{"formula": "BeCd3Mg2Se6", "sg": "#156", "xc": "r2SCAN meta-GGA", "harmonic mean of the directional hole effective masses [m₀]": 0.414, "VRH shear modulus G [GPa]": 15.57, "E_VRH [GPa]": 42.57, "C11 [GPa]": 72.60, "C12 [GPa]": 43.29}
{"formula": "tetragonal BiBrO", "sg": "#129", "xc": "mTASK", "harmonic mean of the directional hole effective masses [m₀]": 1.051, "median energy of optical excitations [eV]": 7.221}
{"formula": "C14H12N2Se4", "sg": "P-1", "case": "at 2 GPa", "xc": "rVV10", "remark": "doubtful: the gap is so narrow that the bands may be inverted", "harmonic mean of the directional hole effective masses [m₀]": 2.055}
{"formula": "CS2", "sg": "#136", "xc": "HSE06+D3", "remark": "doubtful", "harmonic mean of the directional hole effective masses [m₀]": 1.124}
{"formula": "SrPb2SnTe3S", "sg": "Pm", "case": "-2% uniaxial strain along [100]", "xc": "DFT (PBEsol)", "harmonic mean of the directional hole effective masses [m₀]": 0.117, "energy relative to the unstrained structure [meV/atom]": 1.414, "uniaxial stress σ (positive in tension) [GPa]": -0.688}
{"formula": "S2Sn", "case": "two-dimensional crystal, -2.4% in-plane biaxial strain", "xc": "GLLB-SC", "harmonic mean of the directional hole effective masses [m₀]": 0.473}
{"formula": "C4H8N10O8", "sg": "P-1", "case": "at 3 GPa", "xc": "rVV10", "harmonic mean of the directional hole effective masses [m₀]": 3.147}
{"formula": "15R-SZn", "case": "+1.5% shear, axes [1-100] and [11-20]", "lab value": "unstrained SZn (phase not stated): hole mass = 0.57 m_e (weighted average)", "xc": "DFT (PBEsol)", "harmonic mean of the directional hole effective masses [m₀]": 0.451, "energy relative to the unstrained structure [meV/atom]": 0.459, "shear stress τ [GPa]": 0.503}
{"formula": "Ca2NiO6Pd", "sg": "#146", "xc": "r2SCAN meta-GGA", "remark": "doubtful", "harmonic mean of the directional hole effective masses [m₀]": 4.451}
{"formula": "Pb2ZnO2Cl2", "sg": "C2/m", "xc": "r2SCAN meta-GGA", "harmonic mean of the directional hole effective masses [m₀]": 1.073}
{"formula": "beta-Ga2Se3", "sg": "Cc", "case": "+1% uniaxial strain along [001]", "xc": "r2SCAN meta-GGA", "harmonic mean of the directional hole effective masses [m₀]": 0.412, "energy relative to the unstrained structure [meV/atom]": 0.509, "uniaxial stress σ (positive in tension) [GPa]": 0.726}
{"formula": "PbGe3O8", "sg": "C2/m", "case": "-1.6% uniaxial strain along [010]", "xc": "DFT (PBEsol)", "harmonic mean of the directional hole effective masses [m₀]": 1.464, "energy relative to the unstrained structure [meV/atom]": 2.864, "uniaxial stress σ (positive in tension) [GPa]": -5.412}
{"formula": "K4S4Th", "sg": "#12", "xc": "HSE06 hybrid DFT", "remark": "doubtful", "harmonic mean of the directional hole effective masses [m₀]": 1.687}
{"formula": "Cs2HgSe2", "sg": "#12", "case": "cell parameters taken from Cs2HgPo2", "xc": "AM05", "remark": "doubtful: a control may not isolate what it is meant to, or may not be quite as described", "harmonic mean of the directional hole effective masses [m₀]": 1.956}
{"formula": "Ca3Ir2O6", "sg": "#167", "xc": "DFT (PBEsol)", "remark": "doubtful", "harmonic mean of the directional hole effective masses [m₀]": 2.878}
{"formula": "BrClH2O2PbSr", "sg": "#156", "case": "+1.6% uniaxial deformation along [11-20]", "xc": "r2SCAN meta-GGA", "harmonic mean of the directional hole effective masses [m₀]": 1.844, "energy relative to the unstrained structure [meV/atom]": 0.586, "uniaxial stress σ (positive in tension) [GPa]": 0.670}
{"formula": "Ba2Cd2Cu2S5", "sg": "#12", "xc": "DFT (PBEsol)", "harmonic mean of the directional hole effective masses [m₀]": 0.617, "VRH shear modulus G [GPa]": 23.92, "E_VRH [GPa]": 61.51, "polycrystalline Poisson's ratio ν (Hill average)": 0.285, "polycrystalline longitudinal sound velocity [km s⁻¹]": 3.850}
{"formula": "As2Ba2CuLi", "sg": "#187", "xc": "DFT (PBEsol)", "harmonic mean of the directional hole effective masses [m₀]": 0.125}
{"formula": "Tl2HfBr5I", "sg": "I4mm", "xc": "TASK", "harmonic mean of the directional hole effective masses [m₀]": 0.864}
{"formula": "Rb3TaTe4", "sg": "#217", "case": "+1.2% (001) biaxial strain", "xc": "MS1", "harmonic mean of the directional hole effective masses [m₀]": 0.973, "energy relative to the unstrained structure [meV/atom]": 0.908, "average of the two in-plane principal stresses (tension taken as positive) [GPa]": 0.295}
{"formula": "alpha-Na2O4U", "case": "+1.5% shear, axes [010] and [100]", "xc": "DFT (PBEsol)", "harmonic mean of the directional hole effective masses [m₀]": 3.440, "energy relative to the unstrained structure [meV/atom]": 0.272, "shear stress τ [GPa]": 0.413}
{"formula": "Br2INbO", "sg": "#5", "xc": "DFT-LDA", "harmonic mean of the directional hole effective masses [m₀]": 2.255}
{"formula": "NiO6Sr2W", "sg": "#87", "case": "-2% uniaxial deformation along [001]", "lab value": "NiO6Sr2W (I4/m): ordered moment = 1.9 μB (for Ni, give or take 0.2, at 1.5 K, by neutron diffraction, on a powder)", "xc": "mBJ", "harmonic mean of the directional hole effective masses [m₀]": 0.738, "max. atomic spin moment ms [μB]": 1.796}
{"formula": "Mg3P2", "sg": "#12", "xc": "mBJ", "harmonic mean of the directional hole effective masses [m₀]": 0.548}